Simulation summary

hybrid DFT (HSE06) run on TaRuRhGa (space group F-43m) finished: volume per atom = 14.6 Å³ per atom
r²SCAN+D3(BJ) run on LuSeF (space group P4/nmm) finished: volume per atom = 16.6 Å³ per atom
hybrid DFT (HSE06) run on HgSn2ZnTe4 (space group C2/m) finished: volume per atom = 28.6 Å³ per atom
DFT (r2SCAN) run on InAl2BN4 (space group P-42m), at 7.5 GPa finished: volume per atom = 9.9 Å³ per atom
HSEsol+SOC run on TaSi (space group Pnma), -1% uniaxial strain along [001] finished: volume per atom = 14.8 Å³ per atom
PET-OMat-S (machine-learned potential) run on Ti2Co3Al (space group Cmmm) finished: volume per atom = 12.7 Å³ per atom
hybrid DFT (HSE06) run on Pb4HgSSe4 (space group R3m) finished: volume per atom = 36.3 Å³ per atom
MACE-MPA-0 (machine-learned potential) run on BiP3 (space group R3) finished: volume per atom = 24.2 Å³ per atom
revTPSS run on ceria (CeO2), -0.75% uniaxial strain along [001] finished: volume per atom = 13.3 Å³ per atom; vs measured: unstrained CeO2 (Fm-3m): volume 13.19 Å³/atom (295 K, diffraction)
optB86b-vdW run on Pb6S2Te3Se (space group Amm2) finished: volume per atom = 31.0 Å³ per atom
DFT (LDA) run on TaTi2MoP4 (space group Pmm2) finished: volume per atom = 14.7 Å³ per atom
PET-OMAD-S (machine-learned potential) run on Y2SiS (space group R-3m) finished: volume per atom = 22.3 Å³ per atom
DFT (r2SCAN) run on Ba2In3Si (space group Amm2) finished: volume per atom = 33.6 Å³ per atom
hybrid DFT (HSE06) run on CaVZnF6 (space group P312), +3.6% biaxial strain in the (0001) plane finished: volume per atom = 13.7 Å³ per atom
OFR2 run on Mg2Sc2Ni (space group I4/mmm), -1% biaxial strain in the (001) plane finished: volume per atom = 19.6 Å³ per atom
DFT (r2SCAN) run on LuTeH (space group P-6m2) finished: volume per atom = 18.3 Å³ per atom
r²SCAN+D3(BJ)-ATM run on TiPt2S2Se4 (space group P3m1), -1.5% biaxial strain in the (0001) plane finished: volume per atom = 21.0 Å³ per atom
PET-OMat-S (machine-learned potential) run on RbNaO (space group R-3m) finished: volume per atom = 23.3 Å³ per atom
DFT (PBEsol) run on Ca2PtAuP2 (space group P-6m2), +4.5% biaxial strain in the (001) plane finished: volume per atom = 21.1 Å³ per atom
DFT (r2SCAN) run on CsScCdBr6 (space group P312) finished: volume per atom = 39.2 Å³ per atom
DFT (r2SCAN) run on LaAlTe2 (space group Pm), -1.2% uniaxial strain along [001] finished: volume per atom = 29.6 Å³ per atom
DFT (r2SCAN) run on Sc2Se3 (space group Immm) finished: volume per atom = 24.6 Å³ per atom
BLYP run on InZrAg (space group P6_3/mmc) finished: volume per atom = 22.0 Å³ per atom
PET-OMat-S (machine-learned potential) run on C11b Cr2Al, +2% uniaxial strain along [100] finished: volume per atom = 13.0 Å³ per atom
PET-OMAD-S (machine-learned potential) run on HgGaAlSeTe3 (space group P1) finished: volume per atom = 30.0 Å³ per atom
DFT (r2SCAN) run on ScTiW (space group Imma) finished: volume per atom = 18.9 Å³ per atom
BEEF-vdW run on ScZn3 (space group Fm-3m) finished: volume per atom = 16.5 Å³ per atom
PET-OMat-S (machine-learned potential) run on HfZrO4 (space group I-4m2), at 7.5 GPa finished: volume per atom = 13.8 Å³ per atom
HISS run on Ba4CoCuO6 (space group C2/m) finished: volume per atom = 17.3 Å³ per atom
DFT (r2SCAN) run on NaLiPdF6 (space group P312) finished: volume per atom = 12.4 Å³ per atom
DFT (PBEsol) run on Li2Al2SeTe3 (space group C2) finished: volume per atom = 27.7 Å³ per atom
DFT (LDA) run on PdNiGe (space group P4/nmm), +0.5% uniaxial strain along [001] finished: volume per atom = 13.0 Å³ per atom